First-principles data

## KLiSe2 in P63/mmc
PBEsol results
atomic volume: 25.6 A^3/atom

## Cd$_{3}$CTe in Pmmm
PBE results
remark: doubtful
lattice constant b: 4.359 Å

## ordered Pb$_{4}$CdS$_{2.5}$Te$_{2.5}$ in Cm, under uniaxial strain of -2% in the [100] direction
SevenNet-0 (machine-learned potential) results
E$_{strain}$: 0.741 meV atom⁻¹
uniaxial stress (tension positive): -0.881 GPa

## Sc3LaN in Pm-3m
MACE-MPA-0 (machine-learned potential) results
lowest ω$_{opt}$(Γ) (< 0 if imaginary): -167.1 cm⁻¹

## hcp elemental cadmium in P6$_{3}$/mmc, (10$\bar{1}$0) in-plane biaxial strain of -4.5%, no out-of-plane cell relaxation
CHGNet 0.3.0 (machine-learned potential) results
E$_{strain}$: 27.90 meV atom⁻¹
average in-plane stress (σ$_{xx}$ + σ$_{yy}$)/2 (tensile > 0): -5.355 GPa

## LaAlO3 in Imma, +3.6% biaxial strain in the (001) plane
r2SCAN results
conduction-band effective mass: 0.68 m_0

## Au2C3I in R-3m
SevenNet-l3i5 (machine-learned potential) results
elastic stiffness constant C$_{44}$: 35.71 GPa

## LaSc2In2N5 in R3m
PET-OMAD-S+D3(BJ) (machine-learned potential) results
remark: without LO-TO splitting
highest optical phonon frequency at Γ: 580 cm⁻¹

## ordered TlInI$_{0.5}$Cl$_{0.5}$Br in P4mm, under uniaxial strain of -3.6% in the [110] direction
HSE06@PBE results
computed smallest direct gap: 1.948 eV

## B2 YAu in Pm$\bar{3}$m
PBEsol results
atomic volume: 22.4 A^3/atom
expt.: volume 22.54 Å³/atom (diffraction)

## NaLaHf2O6 in I-42m, -2% biaxial strain in the (110) plane
PBE results
harmonic mean of the directional hole effective masses: 1.158 m_0
E$_{strain}$: 13.25 meV atom⁻¹
average in-plane stress (σ$_{xx}$ + σ$_{yy}$)/2 (tensile > 0): -7.894 GPa

## tetragonal SrSnO3 in I4/mcm
PBE results
energy difference ΔE with respect to the Imma phase: 5.56 meV atom⁻¹